Simulation summary

crystal, space group, case, theory, remark, calculated energy gap [eV], lab value
PdGeSe3, C2/m, -, SCAN, -, 1.00, -
ordered GeS0.5Se0.5, #26, "sheet, thickness of 4 layers", PBE0@PBE, -, 1.84, "bulk GeS0.5Se0.5 (alloy, Pnma): band gap 1.28 eV (optical absorption)"
niobium disulphide (NbS2), #187, "sheet, thickness of 2 layers", LDA, -, 0.00, "bulk NbS2 (phase not stated): band gap 0 eV (a metal, no gap)"
Au8Zn2Sn, #12, "(100) face, 7.1-Å-thick slab", HSE06, -, 0.00, -
CsAc2F7, #65, -, HISS+SOC, -, 8.28, -
Ba2RhNi2, #166, "(10-10) face, 3.7-Å-thick slab", HSE06, -, 0.00, -
Ge2Sb2SeTe4, Cm, "(010) surface, 11.8 Å film", HSEsol, -, 1.10, "Ge2Sb2SeTe4 (alloy, R-3m): band gap 0.59 eV (film, FTIR reflectance and ellipsometry)"
ordered Rb2Al0.5In2.5, #107, -, HSE06, -, 0.38, -
AgCuF6, R-3, "(10-10) surface, 6.1 Å film", r2SCAN, doubtful, 0.52, -
Cs2BiF6, #225, "(111) face, 10.7-Å-thick slab", r2SCAN+SOC, -, 0.00, -
Zn6S2SeTe3, #8, -, revPBE0, -, 2.56, -
SrPdAuSn2, #129, -, HSEsol, -, 0.00, -
RuWO5, Amm2, -, PBEsol, -, 0.00, -
Ti2Zn5Si, #55, -, rev-vdW-DF2, -, 0.00, -
Li2HgSiSe4, #121, "(100) face, 5.7-Å-thick slab", HSE06, -, 2.13, -
WMoS4, Cm, "sheet, 2 layers", LDA, -, 1.19, "WMoS4 (alloy, P63/mmc): band gap 2.2 eV (1 layer, 300 K, scanning tunnelling spectroscopy)"